zinc-blende AlN by PET-OMat-S (machine-learned potential) -> Poisson's ratio (Hill average) 0.229, longitudinal speed of sound in a polycrystal 10.59 km/s, transverse speed of sound in a polycrystal 6.278 km/s, elastic Debye temperature 940.4 K; vs measured: AlN (P63mc): Poisson's ratio 0.25 (ceramic, hot-pressed), longitudinal speed of sound 10800 m/s, Debye temperature 1150 K (298 K); AlN (wurtzite, P63mc): transverse speed of sound 6333 m/s
Na2TaNbO6 [No. 225] by DFT-PBEsol -> Poisson's ratio (Hill average) 0.265, longitudinal speed of sound in a polycrystal 7.890 km/s, transverse speed of sound in a polycrystal 4.463 km/s, elastic Debye temperature 640.4 K
Mg2AgAu [No. 225] by DFT-PBEsol -> Poisson's ratio (Hill average) 0.327
diamond-cubic Ge [No. 227] by GFN1-xTB (tight binding) -> Poisson's ratio (Hill average) 0.296, longitudinal speed of sound in a polycrystal 4.785 km/s, transverse speed of sound in a polycrystal 2.577 km/s, elastic Debye temperature 295.4 K; vs measured: Poisson's ratio 0.279, longitudinal speed of sound 5.32 km/s, transverse speed of sound 3.1 km/s (293 K), Debye temperature 374 K (diamond, 300 K)
alpha-Sn [Fd-3m] by DFT-PBEsol -> Poisson's ratio (Hill average) 0.277, longitudinal speed of sound in a polycrystal 3.542 km/s, transverse speed of sound in a polycrystal 1.968 km/s, elastic Debye temperature 199.7 K; vs measured: Debye temperature 210 K (gray); Sn (I41/amd): longitudinal speed of sound 3.32 km/s (293 K, isotropic solid), transverse speed of sound 1670 m/s (298 K, rolled); Sn (tetragonal, I41/amd): Poisson's ratio 0.33 (298 K)
zinc-blende CdSe [No. 216] by DFT-PBE -> Poisson's ratio (Hill average) 0.349, longitudinal speed of sound in a polycrystal 3.507 km/s, transverse speed of sound in a polycrystal 1.690 km/s, elastic Debye temperature 182.9 K; vs measured: CdSe (P63mc): Poisson's ratio 0.37, longitudinal speed of sound 3.68 km/s (polycrystal, 295 K, ultrasonic pulse-echo), transverse speed of sound 1.54 km/s (single crystal, 300 K, piezoelectrically active shear mode), Debye temperature 181 K
LiGaGe [No. 216] by DFT-PBEsol -> Poisson's ratio (Hill average) 0.216, longitudinal speed of sound in a polycrystal 4.756 km/s, transverse speed of sound in a polycrystal 2.862 km/s, elastic Debye temperature 361.1 K
Mn2NbVO7 [No. 8] by DFT-PBEsol -> Poisson's ratio (Hill average) 0.362, longitudinal speed of sound in a polycrystal 5.963 km/s, transverse speed of sound in a polycrystal 2.774 km/s, elastic Debye temperature 395.9 K
fcc Ir [Fm-3m] by DFT (r2SCAN) -> Poisson's ratio (Hill average) 0.242, longitudinal speed of sound in a polycrystal 5.582 km/s, transverse speed of sound in a polycrystal 3.257 km/s, elastic Debye temperature 443.3 K; vs measured: Poisson's ratio 0.26 (fcc, 298 K, annealed), longitudinal speed of sound 5.38 km/s (298 K), transverse speed of sound 3050 m/s (fcc), Debye temperature 425 K (fcc, 0 K)
Au [No. 225] by DFT-PBE -> Poisson's ratio (Hill average) 0.435, longitudinal speed of sound in a polycrystal 3.005 km/s, transverse speed of sound in a polycrystal 1.016 km/s, elastic Debye temperature 131.3 K; vs measured: Poisson's ratio 0.44 (293 K), longitudinal speed of sound 3.24 km/s (approximate), transverse speed of sound 1200 m/s, or 1.2 km/s (293 K, hard-drawn), Debye temperature 165 K (fcc, 0 K, calorimetric)
zinc-blende SnGe by DFT (LDA) -> Poisson's ratio (Hill average) 0.228, longitudinal speed of sound in a polycrystal 4.245 km/s, transverse speed of sound in a polycrystal 2.520 km/s, elastic Debye temperature 276.1 K
L12 AlCo3 by DFT-PBEsol -> Poisson's ratio (Hill average) 0.385
Cu [Fm-3m] by DFT-PBEsol -> Poisson's ratio (Hill average) 0.340, longitudinal speed of sound in a polycrystal 5.163 km/s, transverse speed of sound in a polycrystal 2.543 km/s, elastic Debye temperature 378.6 K; vs measured: Poisson's ratio 0.33 (fcc, polycrystal), longitudinal speed of sound 4700 m/s (mean value), transverse speed of sound 2320 m/s (A1 (fcc)), Debye temperature 343 K (fcc)
Rh [Fm-3m] by PBEsol+D3(BJ)-ATM -> Poisson's ratio (Hill average) 0.253, longitudinal speed of sound in a polycrystal 6.619 km/s, transverse speed of sound in a polycrystal 3.806 km/s, elastic Debye temperature 531.7 K; vs measured: Poisson's ratio 0.26 (fcc, 293 K), longitudinal speed of sound 6190 m/s, transverse speed of sound 3465 m/s, or 3.465 km/s (polycrystal, 293 K), Debye temperature 480 K (0 K)
rock-salt HfN [No. 225] by DFT (LDA) -> Poisson's ratio (Hill average) 0.255, longitudinal speed of sound in a polycrystal 6.189 km/s, transverse speed of sound in a polycrystal 3.547 km/s, elastic Debye temperature 525.3 K; vs measured: Poisson's ratio 0.25 (cubic), Debye temperature 421 K (calorimetric)
Mg2AgLa [No. 225] by DFT (r2SCAN) -> Poisson's ratio (Hill average) 0.336, longitudinal speed of sound in a polycrystal 3.671 km/s, transverse speed of sound in a polycrystal 1.826 km/s, elastic Debye temperature 212.5 K